Ru-Co-Ni compound Ru$_2$Co$_3$Ni$_2$ [#8] by MACE-MPA-0 (machine-learned potential) -> bulk modulus B 224 GPa
NiC2N2Se2 [C2/m] by rev-vdW-DF2 -> bulk modulus B 26 GPa
Nb-W-Mo compound Nb$_3$WMo$_2$ [#74] by PBEsol -> bulk modulus B 239 GPa
Sc-Pt-Zn compound ScPtZn [#189] by HSE06 -> bulk modulus B 123 GPa
Zn$_2$TeSe [#99] by rVV10 -> bulk modulus B 26 GPa
Ca$_2$ScAgTe$_4$ (calcium scandium silver telluride) [#10] by PBEsol -> bulk modulus B 50 GPa
Ta2W6NbMo [Amm2] by PET-MAD-S 1.6 (machine-learned potential) -> bulk modulus B 199 GPa
cubic perovskite lead metagermanate by MACE-MPA-0 (machine-learned potential) -> bulk modulus B 172 GPa; vs measured: bulk modulus = 196 GPa (powder, Birch-Murnaghan fit to diamond-anvil-cell P-V data)